First-principles data

With HSE06+D3, we obtain for C14H24Pb2 (No. 12) a ρ_calc of 2.263 g/cm^3, an average nearest-neighbor distance of 1.148 angstrom, a lattice parameter a of 14.63 angstrom, a b-axis lattice constant of 10.99 angstrom, a length of lattice vector c of 5.826 angstrom and a cell angle beta (conventional cell) of 108.1 degrees.
With TASK, we obtain for AlGaSe2 (No. 8) a harmonic average of the effective mass of holes over crystal directions of 0.590 m_0.
With r2SCAN, we obtain for Y3RuSn3Ge2 (No. 189) (ε_[1-100] = -1.5%, uniaxial) (remark: doubtful) a strain energy E_s of -2.338 meV per atom.
Calculations on Zr2TiV6Mn3 (No. 71) (ε_[001] = -0.5%, uniaxial) with HSE06 yield a density of states within about 0.4 eV of the Fermi energy of 0.658 states/eV per atom, a strain energy E_s of 0.320 meV per atom and a σ_uniaxial (tensile > 0) of -1.457 GPa.
Calculations on LaAu (No. 194) (using the LaPt cell parameters) with HSE06 yield a density of states within about 0.2 eV of the Fermi energy of 1.024 states/eV per atom and an average Fermi velocity of 3.045 10⁵ m/s.
Calculations on Ga5Bi2AsSb2 (No. 119) with MS1 yield a formation enthalpy of -0.09 eV/atom.
With r2SCAN, we obtain for GaAl4N2P3 (No. 119) a calculated E_g (direct) of 0.231 eV.
Calculations on InGa3NAs3 (No. 156) with PET-OMat-S (machine-learned potential) yield a bulk modulus B_0 of 62 GPa.
With B3LYP, we obtain for BAl4AsSb4 (No. 44) a calculated bandgap energy of 0.97 eV.
Calculations on Hf2Ir2Co2InGa (No. 115) (P-4m2 ordered phase, 67% dissimilar pairs) with HLE17 yield a density of states within about 0.4 eV of the Fermi energy of 0.686 states/eV per atom.
Calculations on KMnCl3 (Pm-3m) (at 1 GPa) with HSE06 yield a harmonic average of the effective mass of holes over crystal directions of 1.055 m_0 and a maximum local spin moment of 4.552 μ_B. As measured, KMnCl3 (α, Pnma) at ambient pressure has an ordered moment of 4.6 μB (for Mn).
With revPBE0, we obtain for Mg5Zn3S8 (No. 6) a calculated E_g (direct) of 4.737 eV.
Calculations on In2AsP (Pmc21) with PBEsol+D3(BJ) (remark: doubtful: it includes the strain energy of another functional's geometry) yield a relative energy vs. Cm ordering of -2.209 meV per atom.
Calculations on Bi2Si3O9 (P63/m) with r2SCAN yield a harmonic average of the effective mass of holes over crystal directions of 1.967 m_0.
Calculations on stannite-type copper manganese tin sulfide (ε_[001] = +1%, uniaxial) with PBEsol yield an atomic volume of 19.6 Å³ per atom.
Calculations on Y3CoZn2 (No. 123) with PBEsol yield an atomic volume of 20.5 Å³ per atom.
Calculations on calcium dicarbide (CaC2) (No. 139) with WC yield a harmonic average of the effective mass of holes over crystal directions of 2.593 m_0.
With PET-MAD-S 1.6 (machine-learned potential), we obtain for MgAgInTe3 (No. 8) a lowest optical phonon frequency at Γ (imaginary shown as negative) of 27.76 cm-1.
With PBEsol, we obtain for In4AlP2Sb3 (No. 44) an atomic volume of 29.5 Å³ per atom.
With r2SCAN, we obtain for TaAu2 (Immm) a density of states within about 0.2 eV of the Fermi energy of 0.362 states/eV per atom, an average Fermi velocity of 5.098 10⁵ m/s, a VRH shear modulus G of 65.30 GPa, a modulus of elasticity (Hill average) of 177.2 GPa, a Poisson's ratio (Voigt–Reuss–Hill average) of 0.357 and a longitudinal sound velocity v_l (polycrystalline) of 3.975 km/s.
Calculations on MgLuPd4In2 (No. 166) (+1.5% strain along [0001], no Poisson relaxation) with LDA (VWN) yield a density of states within about 0.2 eV of the Fermi energy of 0.385 states/eV per atom.
Calculations on cupric molybdate (CuMoO4) (No. 13) with SevenNet-l3i5 (machine-learned potential) (remark: without LO-TO splitting) yield a highest phonon wavenumber at q = 0 (without LO–TO splitting) of 747 cm-1.
Calculations on Au2Ag3NiIn2 (No. 38) (using the Au2Cu3NiIn2 cell parameters) with PBEsol yield a density of states within about 0.2 eV of the Fermi energy of 0.324 states/eV per atom.
Calculations on WCo5 (No. 65) with r2SCAN yield an atomic volume of 11.3 Å³ per atom.
Calculations on rock salt zinc monoxide with rigid-ion Morse (force field) yield an atomic volume of 9.1 Å³ per atom. Experimentally, ZnO (P63mc) has a volume of 11.80 Å³/atom (diffraction).
Calculations on Dy3Ag3Si2Ge (No. 189) with PBEsol yield a formation enthalpy of -0.64 eV/atom.
With r2SCAN, we obtain for Ta3FeCo7Sn (No. 160) (at a pressure of 12 GPa) a density of states within about 0.4 eV of the Fermi energy of 0.985 states/eV per atom, a spin polarization near E_F of -21.85 % and a maximum local spin moment of 2.116 μ_B.
With SevenNet-0 (machine-learned potential), we obtain for RbMg4Sb3 (No. 123) a VRH shear modulus G of 8.86 GPa, a modulus of elasticity (Hill average) of 22.81 GPa, a stiffness matrix element C11 of 39.37 GPa, a stiffness matrix element C12 of 11.92 GPa, a stiffness matrix element C13 of 10.05 GPa and a stiffness matrix element C33 of 23.70 GPa.
With HSE06, we obtain for Mg6ZnAl (No. 123) a calculated bandgap energy of 0.00 eV.
With r2SCAN, we obtain for BaNi3Si (No. 129) a formation enthalpy of -0.11 eV/atom.
With r2SCAN, we obtain for strontium indium oxide (SrIn2O4) (No. 40) (+1.5% biaxial strain parallel to (001), zero out-of-plane strain) an average nearest-neighbor distance of 2.106 angstrom, a minimum distance from In to its nearest neighbors of 2.037 angstrom and a longest In bond length in the first coordination shell of 2.078 angstrom.
With r2SCAN+rVV10, we obtain for HfZrCu2Ga2 (No. 164) a calculated bandgap energy of 0.00 eV.